Simulation summary

* FeTiF6 (space group P-1): r2SCAN+U atomic volume 13.5 Å^3/atom
* pyrochlore In2Ru2O7: r2SCAN meta-GGA atomic volume 11.3 Å^3/atom
* Zr2Ti2C3 (space group C2/m): r2SCAN meta-GGA atomic volume 13.4 Å^3/atom
* copper tungsten selenide (space group I-42m): r2SCAN+rVV10 atomic volume 23.5 Å^3/atom
* Tl2TeCl6 (space group Fm-3m): r2SCAN+rVV10 atomic volume 27.8 Å^3/atom; vs experiment: volume 28.68 Å³/atom (diffraction)
* NaCl-type neodymium monotelluride: r2SCAN+rVV10 atomic volume 31.7 Å^3/atom; vs experiment: volume 31.26 Å³/atom (diffraction)
* hilgardite-1A (Ca2B5O9Cl·H2O) (space group P1): r2SCAN meta-GGA atomic volume 10.3 Å^3/atom; vs experiment: volume 10.24 Å³/atom (297 K, diffraction)
* monoclinic dilithium sulfate: r2SCAN meta-GGA atomic volume 11.7 Å^3/atom; vs experiment: volume 11.70 Å³/atom (diffraction)
* Sr6YRh(BO3)6 (space group R-3): r2SCAN meta-GGA atomic volume 12.3 Å^3/atom
* Al3O3N (space group Pnma): r2SCAN meta-GGA atomic volume 9.1 Å^3/atom
* Sc5SeS4 (space group R-3m): r2SCAN meta-GGA atomic volume 18.2 Å^3/atom
* α-uranyl dihydroxide: r2SCAN+rVV10 atomic volume 10.5 Å^3/atom; vs experiment: UO2(OH)2 (Pbca): volume 12.59 Å³/atom (diffraction)